[HSE06+D3] MoRuScZnBa4O12 (space group Pmmn): mean atomic volume = 13 Å3/atom
[r2SCAN+U] MnScThO5 (space group I4mm): mean atomic volume = 12 Å3/atom
[r2SCAN+rVV10] MgW2CoP4 (space group P-3m1): mean atomic volume = 15 Å3/atom
[r2SCAN] Cu4Ag3O8 (space group P-1): mean atomic volume = 12 Å3/atom
[r2SCAN+rVV10] In2GeTe4 (space group Cmc21): mean atomic volume = 35 Å3/atom
[r2SCAN] magnesium metagermanate (space group C2221): mean atomic volume = 14 Å3/atom [expt.: MgGeO3 (C2/c): volume 10.88 Å³/atom (293 K, diffraction)]
[r2SCAN+rVV10] cadmium tin arsenide (space group R-3m): mean atomic volume = 22 Å3/atom
[r2SCAN] indium antimonate (space group P21/c), no spin: mean atomic volume = 12 Å3/atom
[r2SCAN] IrYLaO5 (space group C2/m): mean atomic volume = 14 Å3/atom
[r2SCAN] In3B4 (space group C2/m): mean atomic volume = 16 Å3/atom
[r2SCAN+rVV10] CrGa3Te6 (space group P21/m): mean atomic volume = 30 Å3/atom
[r2SCAN+U] vanadium(III) oxyfluoride (space group Pna21): mean atomic volume = 11 Å3/atom
[r2SCAN] Nb2NiN4 (space group P1): mean atomic volume = 11 Å3/atom
[r2SCAN] AlPa2C2 (space group I4/mmm): mean atomic volume = 16 Å3/atom
[r2SCAN] La2Si2Sb (space group R-3m): mean atomic volume = 27 Å3/atom
[r2SCAN] GaBiO3 (space group Pnma): mean atomic volume = 12 Å3/atom